DFT results

formula & symmetry & case & method & remark & result & expt. \\
\hline
alpha-Sn & Fd-3m, #227 & - & r²SCAN & - & D(E) averaged from about 0.4 eV below to about 0.4 eV above EF 0.053 states/eV per atom; Hill-averaged shear modulus GH 25.04 GPa; Young's modulus E in the Hill approximation 62.87 GPa; C11 66.58 GPa; C12 31.03 GPa; C44 31.49 GPa & C11 = 69 GPa (inelastic neutron scattering), C12 = 33 GPa (inelastic neutron scattering data), C44 = 36.2 GPa (semiconducting form); Sn (I41/amd): shear modulus = 17.2 GPa; Sn (tetragonal, I41/amd): Young's modulus = 49.9 GPa \\
vanadium tantalum carbide (VTaC2) & P-6, #174 & - & r²SCAN & - & D(E) averaged from about 0.4 eV below to about 0.4 eV above EF 0.408 states/eV per atom & - \\
barium palladium oxide (Ba2PdO3) & Immm, #71 & P_O (next to 1 Pd), 1 in 15 & MS2 & - & D(E) averaged from about 0.4 eV below to about 0.4 eV above EF 0.233 states/eV per atom & - \\
infinite-layer SrFeO2 & - & P_O, 6.25% P & PBE & - & D(E) averaged from about 0.4 eV below to about 0.4 eV above EF 0.533 states/eV per atom; DOS spin polarization near EF -53.47 %; total spin magnetic moment of the cell 25.98 μB; maximum local spin moment 3.018 μB & - \\
NiAs-type CrTe & P63/mmc, #194 & I_Te, 8.33% I & PBEsol & - & D(E) averaged from about 0.4 eV below to about 0.4 eV above EF 0.674 states/eV per atom; DOS spin polarization near EF 35.67 %; total spin magnetic moment of the cell 42.82 μB; maximum local spin moment 3.403 μB & - \\
AgO4I & I41/a & - & PBE & doubtful & D(E) averaged from about 0.4 eV below to about 0.4 eV above EF 0.112 states/eV per atom & - \\
NbSiC2 & P63mc, #186 & Ga_Si, 1 in 8 & PBE & - & D(E) averaged from about 0.4 eV below to about 0.4 eV above EF 0.374 states/eV per atom & - \\
AlGaCO & Pm, #6 & - & revPBE+D3 & - & D(E) averaged from about 0.4 eV below to about 0.4 eV above EF 0.103 states/eV per atom & - \\